Simulation summary

V6RhGa [Pm-3] by HISS → Poisson's ratio ν$_H$ in the Hill approximation 0.351, speed of sound (longitudinal, polycrystalline) 6.572 km/s, polycrystalline transverse sound velocity 3.149 km/s, Debye characteristic temperature from elastic data 448.0 K
Ag$_2$HgSe$_4$ [I4$_1$/a] by PBEsol → bulk elastic modulus 45 GPa
GeSiO$_4$ [Cmmm], +1.5% shear deformation between [001] and [100] by HSE06 → computed lowest direct band-gap energy E$_{dir}$ 5.258 eV
dicopper telluride (Cu$_2$Te) [P4$_3$2$_1$2] by vdW-DF3-opt1 → V/N 18.6 Å³/atom
ZrTiSe$_4$ [P2/m], uniaxially strained by -3% along [010] by optB88-vdW → V/N 24.0 Å³/atom [expt.: unstrained ZrTiSe4 (P2/m): volume 23.13 Å³/atom (diffraction)]
Ga$_3$Al$_2$Bi$_5$ [C2] by r²SCAN → density of states within about 0.4 eV of the Fermi energy 0.051 states/eV per atom, maximum zone-centre phonon frequency ω$_{max}$ of the modelled cell 276.9 cm⁻¹
Ba$_2$AlBiO$_6$ [R$\bar{3}$], using the Ba$_2$ScBiO$_6$ cell parameters by PBEsol → average nearest-neighbor distance 2.210 Å, ⟨d⟩ from the Al site to its 6 NNs 2.005 Å
Ir$_5$Co [P4/mmm] by r²SCAN → lattice constant a 2.704 Å, unit cell dimension c 11.23 Å, crystal density 20.62 g/cm³, average nearest-neighbor distance 2.653 Å, mean separation ⟨d⟩ between cobalt and its 12 closest neighbors 2.636 Å